According to DFT (PBEsol), the (100) surface of SnSi2Ge3 in Pmn21 (6.1 Å film, hydrogen-capped) has an E_vac − E_CBM of 3.3 eV.

According to DFT (PBEsol), Zn2SeTe in Pmn21 (remark: without LO-TO splitting) has a maximum zone-center phonon frequency (no LO-TO splitting) of 213 cm⁻¹.

According to DFT (r2SCAN), a (11-20) slab of AsGaInN (~7 Å thick, indexed on the ordered crystal's axes, outermost As replaced by Sb) has an ionisation energy of 4.6 eV.

According to DFT (PBEsol), a neutral P vacancy (next to 1 Al, 2 Ga and 1 In) in In2GaAlAs2P2 in P1 (32-atom cell) has an average outward relaxation of the first-neighbor shell around the defect of -0.092 Å and a maximum host-atom displacement of 0.828 Å.

At the PET-OMAD-S+D3(BJ) (machine-learned potential) level, an atomically thin sheet of SSeW in #8 (2-layer stack) shows a cleaving energy of 0.9 J m-2.

According to DFT (PBEsol), a sheet of Bi2Sb2Se3Te3 (remark: doubtful) has an E_vac − E_CBM of 4.8 eV.

At the DFT (PBEsol) level, a neutral Pb vacancy in PbGe in F-43m (32-atom cell) (remark: doubtful) shows a N(E) within ~0.4 eV of EF of 0.406 states/eV per atom.

At the hybrid DFT (HSE06) level, an atomically thin sheet of NaO₄TiW in #156 (2-layer stack) (remark: doubtful: this k-mesh is coarse for a metal) shows a workfunction of 7.0 eV.

At the r2SCAN+rVV10 level, a Co₂NiSi₆(100) slab in #139 (7.6 Å thick layer) shows a workfunction of 5.1 eV.

According to DFT (PBEsol), a Pb₂SSe(100) slab in #31 (8.6 Å thick layer) has an E_vac − E_CBM of 3.6 eV.

Experimentally, SeSn (orthorhombic (GeS-type, Pnma)) has an ionisation energy of 4.92 eV ((100) face, XPS secondary cut-off). At the DFT-LDA level, an atomically thin sheet of alpha-SeSn (4-layer stack) shows an ionisation energy of 4.6 eV.

At the DFT (PBEsol) level, an As₅Ga₃In₂(11-20) slab in #160 (4.1 Å thick layer) shows an ionisation energy of 5.2 eV.

At the DFT (PBE) level, S₄TiZr in #18 shows an atomic volume of 21 Å³/atom.

According to PET-OMAD-S (machine-learned potential), a rock-salt ClRb(001) slab in #225 (9.8 Å thick layer) has a surface energy σ of 0.1 J m-2.

At the PW91 level, a neutral Si-on-Sn antisite in SnSi7 in P-43m (32-atom cell, Si-rich) (remark: doubtful: it includes the strain energy of another functional's geometry) shows a formation energy of -0.1 eV.

At the DFT-LDA level, the (001) surface of rock-salt ScN in Fm-3m (17.9 Å film) shows a N(E) within ~0.2 eV of EF of 0.022 states/eV per atom.

According to DFT-LDA, a hexagonal Ni₃Sn(0001) slab (8.4 Å thick layer) has a surface energy σ of 1.8 J m-2.

According to r2SCAN+D4, a MgS₅Zn₄(100) slab in #44 (3.8 Å thick layer) has an ionisation energy of 6.5 eV.

At the hybrid DFT (HSE06) level, an α-CdO₄S(100) slab (13.2 Å thick layer) shows a computed min. direct gap of 4.948 eV.

According to HSE06@PBE, the (11-20) surface of CdHgS2 in R3m (8.3 Å film) has a computed E_gap of 2.0 eV.

According to MACE-MPA-0+D3(BJ) (machine-learned potential), a neutral native Cs interstitial in Cs₂O₃Pb in #63 (36-atom simulation cell, with respect to the elemental phases) has a formation energy of 0.9 eV.

According to DFT (PBE), Ge₂Sn₃ in #127 has a N(E) within ~0.2 eV of EF of 0.491 states/eV per atom.

According to SevenNet-0 (machine-learned potential), Ge₃O₈Si in #156 has a formation energy per atom of -1.9 eV/atom.

At the revPBE+D3 level, an AlAsInSb(11-20) slab in #160 (6.5 Å thick layer) shows an E_vac − E_CBM of 4.5 eV.